First-principles data

[PBEsol] B2AsN (Cm, #8): total (electronic + ionic) dielectric constant = 10
[PBE] Ag2BrCl (P4/mmm): total (electronic + ionic) dielectric constant = 20
[PBE] KTlCl2 (P4/mmm): total (electronic + ionic) dielectric constant = 15
[PBE] Be3ZnSTeSe2 (Cm): total (electronic + ionic) dielectric constant = 9
[PBEsol] Sc2GaN3 (Cmc2_1, #36) (remark: doubtful): total (electronic + ionic) dielectric constant = 28
[PBE] ordered Si2.5Ge0.5N4 (R-3m, #166): total (electronic + ionic) dielectric constant = 14
[PBEsol] ilmenite cadmium titanium oxide: total (electronic + ionic) dielectric constant = 22; vs expt.: static permittivity = 20 (powder, along c, infrared reflectance)
[PBEsol] Hf2SnSiO8 (I-4m2): total (electronic + ionic) dielectric constant = 38
[PBEsol] InGaC3N6 (R3c, #161): total (electronic + ionic) dielectric constant = 11
[PBEsol] ordered ZnTe0.25S0.75 (P-43m, #215) (remark: doubtful): total (electronic + ionic) dielectric constant = 10
[PBE] B2TaNbO8 (I-4m2, #119): total (electronic + ionic) dielectric constant = 17
[PBEsol] Sc5GaN6 (P-62m, #189) (remark: doubtful): total (electronic + ionic) dielectric constant = 73
[PBEsol] YScInN3 (C2/m, #12): total (electronic + ionic) dielectric constant = 54
[PBE] ordered AlP0.5As0.5 (R3m, #160): total (electronic + ionic) dielectric constant = 11
[PBEsol] antifluorite potassium chloroplatinate: total (electronic + ionic) dielectric constant = 8
[PBE] GeSiN2O (Cm): total (electronic + ionic) dielectric constant = 7
[PBE] MgCdZn2O4 (P3m1, #156) (remark: doubtful): total (electronic + ionic) dielectric constant = 10
[PBEsol] KLiSnN2 (P-4m2, #115) (remark: doubtful): total (electronic + ionic) dielectric constant = 11
[r2SCAN] BiOI (bismuthyl iodide) (Pnma, #62): total (electronic + ionic) dielectric constant = 27
[PBE] ScInAl4N6 (Cm, #8): total (electronic + ionic) dielectric constant = 11
[PBEsol] ordered Sn0.5Si0.5O2 (I4_1md, #109): total (electronic + ionic) dielectric constant = 47
[PBE] Mg2SiGeO6 (R3): total (electronic + ionic) dielectric constant = 11
[PBE] ordered Al0.5In0.5N (Cm, #8): total (electronic + ionic) dielectric constant = 11
[PBEsol] ScAl2In3N6 (Cm, #8) (remark: doubtful): total (electronic + ionic) dielectric constant = 12
[PBE] ZnGeAsP (I2_12_12_1, #24) (remark: doubtful): total (electronic + ionic) dielectric constant = 16
[PBE] MgZn2HgSe4 (Pmm2, #25) (remark: doubtful): total (electronic + ionic) dielectric constant = 13
[PBEsol] perovskite KZnF3 (Pm-3m): total (electronic + ionic) dielectric constant = 10; vs expt.: static permittivity = 8.85
[PBE] zinc-blende GaP (F-43m): total (electronic + ionic) dielectric constant = 13; vs expt.: static permittivity = 11.2 (300 K)
[PBE] Na2TaNbS6 (R3, #146) (remark: doubtful): total (electronic + ionic) dielectric constant = 40
[r2SCAN] Mg2SnGeN4 (Pc, #7): total (electronic + ionic) dielectric constant = 9
[PBEsol] Na3In2CoO6 (C2/m, #12) (remark: doubtful): total (electronic + ionic) dielectric constant = 12
[PBE] ScGa2AlN4 (Cm, #8): total (electronic + ionic) dielectric constant = 53